First-principles data

MoWSe₄ in #187 by HSE06@PBE => computed band gap 1.2 eV [experiment: Mo0.5W0.5Se2 (monolayer, P63/mmc): optical gap = 1.57 eV (monolayer, 300 K, photoluminescence)]
ZrHfBr₃Cl₃ in #157, superlattice with 1/1 periodicity by rev-vdW-DF2 => computed band gap 0.0 eV
HfSSe, sheet by PBE0@PBE => computed band gap 2.2 eV
Ge₂SeS in #26 by revPBE => computed band gap 1.0 eV [experiment: Ge2SeS (alloy, Pnma): band gap = 1.38 eV (polarised absorption and photoreflectance)]
TaNb3C2N2 in Pmm2, 2 + 2 superlattice by PBE => computed band gap 0.0 eV
GaInN₂ in #156 by GW (G0W0@PBEsol) => computed band gap 1.0 eV [experiment: In0.5Ga0.5N (alloy, wurtzite, P63mc): band gap = 1.75 eV (film, 295 K, optical absorption)]
BP, 2D form, parallel bilayer, B-on-B stacking by r2SCAN+rVV10 => computed band gap 0.5 eV
PdNiCo in #156 by PBE => computed band gap 0.0 eV